Sr3Ca3Hg4 (Amm2), Al substituting for Hg (site 3 of 3), 25% Al | WC | density of states within about 0.4 eV of the Fermi level: 0.915 states/eV per atom
MoN2Zr (P-6m2) | DFT-LDA (remark: doubtful: it includes the strain energy of another functional's geometry) | formation energy: -1.3 eV per atom
Ta2O5 (Cmmm), (110) surface, 11.1 Å film | GGA-PBEsol | electron affinity: 4.1 eV; vs measured: Ta2O5 (phase not stated): electron affinity 3.2 eV
indium monotelluride (C2/m), (110) slab, 8.3 Å film | r2SCAN+rVV10 | electron affinity: 4.8 eV
Ge2SiSn (R3m), (11-20) slab, 4.2 Å film, hydrogen-capped | PET-OMat-S (machine-learned potential) | surface energy relative to the bulk and H2 molecules: 0.175 J/m²
AsBrNaY (R3m), (11-20) slab, 4.1 Å film | r2SCAN+rVV10 | electron affinity: 2.6 eV
Fe3Ge2 (P-6m2), (11-20) surface, 5.9 Å film | GGA-PBEsol | surface energy: 1.8 J/m²
Ba2CaReS6 (I4/m) | revPBE (remark: doubtful: it includes the strain energy of another functional's geometry) | formation energy: -1.2 eV per atom
Al2AsP (R3m), Zn_{Al} center (next to 3 As and 1 P), 1 in 16 | HSEsol | calculated widest gap near the Fermi level: 1.594 eV | calculated gap between filled and empty levels: 0.000 eV
InNa3O2 (Pmmm), Va_{In}^{×} center, 24-atom cell | r²SCAN | density of states within about 0.4 eV of the Fermi level: 0.205 states/eV per atom
beta-H2NiO2, 2D form, 1 layer | LDA+U | largest spin moment on one atom: 1.689 μB
S2Se2TaW (P3m1), Bi_{Se} center (next to 3 W), 1 in 8 | PBE+D3(BJ) | lattice constant a: 3.294 Å | lattice constant c: 12.54 Å | mean distance from the doped site to its 3 nearest neighbours: 2.904 Å | change in volume per atom: 1.558 %
LuO7ScSi2 (C2), Sb_{Si} center, 1 in 8 | GGA-PBE | net spin moment of the cell: 1 μB | largest spin moment on one atom: 0.276 μB
BiCu2Sn (P-6m2) | PET-OMat-S (machine-learned potential) | shear modulus (Hill average): 27.82 GPa | Young's modulus (Hill average): 74.06 GPa | elastic constant C11: 105.4 GPa | elastic constant C12: 62.73 GPa | elastic constant C13: 52.67 GPa | elastic constant C33: 110.5 GPa
Cu2HfS4Zn (I-4), Ag_{Cu} center (site 1 of 2), 1 in 8 | GGA-PBE | substitution energy: 0.3 eV
Mg2O3Zn (Pmmm), Va_{Mg}^{×} center (site 1 of 3), 48-atom cell, from the pure elements | GGA-PBEsol | formation energy: 7.5 eV
InGaSe2 (Pm) | PBE+D3(BJ) | mean spacing of the layers: 8.128 Å
CdMnS2 (Pmn21), (100) slab, 8.2 Å film | GGA-PBE | magnetic moment: 1.2 μB per atom
zinc-blende GaP (F-43m), (110) surface, 11.7 Å film | LAK | ionization energy: 5.8 eV; vs measured: ionisation energy 5.95 eV ((110) face)
Al4As2GaIn3P6 (Cm) | GGA-PBEsol (remark: doubtful: it includes the strain energy of another functional's geometry) | energy of mixing from Ga2Al2P3As and In2Al2P3As in the Amm2 structure: 6.181 meV/atom
zinc-blende aluminum phosphide (F-43m) | HSE | calculated band gap: 2.3 eV; vs measured: band gap 2.45 eV (zincblende, 298 K, indirect)
Al4Sb3As (P-43m) | r²SCAN | electron effective mass: 0.18 electron masses
CSi3 (P-4m2), neutral Si vacancy (next to 4 Si), 32-atom cell, Si-rich | GGA-PBEsol | formation energy: -1.0 eV
Ti2CN (C2/m) | GGA-PBEsol | formation energy: -1.5 eV per atom